First-principles data

Compound, Symmetry, Case, Functional, Heat of formation [eV/atom], experimental value
Ho3ScO6, R-3, -, DFT-r2SCAN, -3.9, -
lutetium monotelluride, P63/mmc, -, r2SCAN+rVV10, -1.3, -
Tl2Au2SiS4, Ibam, -, DFT-r2SCAN, -0.5, -
Y4N2S3, P-3m1, -, r2SCAN+rVV10, -2.0, -
cubic perovskite cesium calcium chloride, -, -, DFT-r2SCAN, -2.6, -
CaCuZnP2, P2/m, -, r2SCAN+rVV10, -0.7, -
SnNbS2, R-3m, -, DFT-PBE, -0.8, -
Li3AgS2, Ibam, -, DFT-HSE06, -1.1, -
β-zinc oxalate, -, -, r2SCAN+D4, -1.4, "formation enthalpy -984.7 kJ/mol, or -1.458 eV/atom (powder)"
Ba5In5Pb, P-6m2, -, DFT-r2SCAN, -0.6, -
AgBrCl, C2/m, -, r2SCAN+rVV10, -0.4, -
GaICl4, C2, -, rev-vdW-DF2, -0.9, -
Y2RuH2, I4/mmm, -, DFT-PBE, -0.5, -
SrPd2H5, I4/mmm, -, DFT-r2SCAN, -0.3, -
In3AlF6, Pnnm, -, DFT-r2SCAN, -2.6, -
beta-zirconium nitride iodide, -, -, r2SCAN+rVV10, -1.7, -
CoPtP, P4/nmm, -, DFT-r2SCAN, -0.4, -
Cr3Pt, Pm-3n, -, BEEF-vdW, -0.1, -
BaHgGe2Se6, P1, -, DFT-r2SCAN, -0.8, -
inverse perovskite Sr3GeO, Pnma, -, DFT-HSE06, -1.5, -
double perovskite Ba2ScTaO6, Fm-3m, -, r2SCAN+rVV10, -3.6, -
Hf2Ta3Pd, P4/mmm, -, DFT-r2SCAN, -0.2, -
Lu3(BO3)(CO3)3, R3c, -, DFT-r2SCAN, -2.6, -
germanium difluoride, P-3m1, -, rev-vdW-DF2, -1.9, "GeF2 (P212121): formation enthalpy -157.3 kcal/mol (single crystal, 298 K, fluorine bomb calorimetry)"
SrAgO2, Cmcm, -, r2SCAN+rVV10, -1.6, -
silver metaphosphate, P212121, -, r2SCAN+rVV10, -1.7, -
Li4Pb2Si3O12, R-3c, -, DFT-r2SCAN, -2.1, -
CsBrO3, R3m, -, DFT-HSE06, -0.6, "formation enthalpy -374.5 kJ/mol, or -0.7763 eV/atom (single crystal, 298 K)"
YSc2Zr4Ir3, P4/mbm, -, DFT-r2SCAN, -0.6, -
Bi2SbSe3, P-3m1, -, r2SCAN+rVV10, -0.4, -
LaNi2Sb2, I4/mmm, -, DFT-r2SCAN, -0.7, -
Sr4Ti5P2O9, P4/mbm, treated as non-magnetic, DFT-r2SCAN, -2.9, -